compound, symmetry, system, method, V/N [Å³ per atom], experimental value
AlGaP2, P-4m2, +1% biaxial strain in the (001) plane, SevenNet-l3i5 (machine-learned potential), 21, -
rock-salt ZnO, Fm-3m, -, MACE-MPA-0 (machine-learned potential), 10, "ZnO (P63mc): volume 11.90 Å³/atom (298 K, diffraction)"
La2SiGeO7, Cm, -, DFT-PBEsol, 15, -
CSi7, P-43m, -, PET-MAD-S 1.6 (machine-learned potential), 17, -
CaO6Ru2Sr, Imm2, -, DFT-PBE, 12, -
FePd (iron palladium), R-3m, at 1.5 GPa, AM05, 13, -
Al2InSb3, I-4m2, -, DFT-PBE, 32, -
BaBiLi, P-62m, -, PBE+D3, 34, -